DFT results

Formula; Symmetry; System; Theory; Volume per atom [Å³/atom]; lab value
ScIn₃Se₄Te₂; Cm; -; r2SCAN+D3(BJ); 29; -
Pb₅C₄Ge; I4̄m2; -0.5% biaxial strain parallel to (001); HSE06 hybrid DFT; 21; -
Pb₂SSe; I4₁/amd; -; BEEF-vdW; 29; -
Sr₂CdC₃N₆; C2/m; -; DFT (PBEsol); 15; -
InGa₅NPBi₄; Pmm2; -; DFT (PBEsol); 26; -
KNa₂RbAg₂Bi₂; Pm; -; r2SCAN meta-GGA; 33; -
Mg₃Zn₂Se₅; C2/m; -; MS0; 20; -
InGa3As2Sb2; R3m; -; DFT-LDA; 26; -
CuHfP2; P4/nmm; -; MS2; 15; -
Ba₂SeH₂; P3̄m1; at p = 8 GPa; DFT (PBEsol); 22; -
AlB₂N₃; P3m1; at p = 10 GPa; DFT (PBEsol); 7; -
cubic zinc(II) selenide; -; under uniaxial strain of +4.5% in the [110] direction; DFT (PBEsol); 23; unstrained ZnSe (F-43m): volume = 22.76 Å³/atom (diffraction)
MgYZn₂Ga; I4̄m2; -; r2SCAN+SOC; 19; -
WMo₂S₂Se₄; Cm; -; HSE06+D3(BJ); 18; -
BaSn₂S₃; I4/mmm; -; HSE06 hybrid DFT; 28; BaSn2S3 (P21/m): volume = 26.70 Å³/atom (diffraction)
MgY₂N; P6₃/mmc; -; DFT (PBEsol); 21; -
ZrRuSe; F-43m; -; r2SCAN meta-GGA; 19; -
Mo₃In; Pm3̄n; -; DFT-LDA; 16; -
Pt4ZnGa3Ge4; P-43m; -; MACE-MPA-0 (machine-learned potential); 18; -
HfTaN2; P-3m1; -; DFT (PBEsol); 11; -
Ga₄AlP₄As; I4̄m2; -; DFT (PBEsol); 21; -
α-elemental tin; Fd3̄m; under uniaxial strain of -2% in the [110] direction; DFT (PBEsol); 35; unstrained Sn (Fd-3m): volume = 34.19 Å³/atom (diffraction)
YAuZnAl₂; I4mm; -; r2SCAN+SOC; 19; -
TiTa₂Nb₃; P4/mmm; under uniaxial strain of -3% in the [110] direction; r2SCAN meta-GGA; 18; -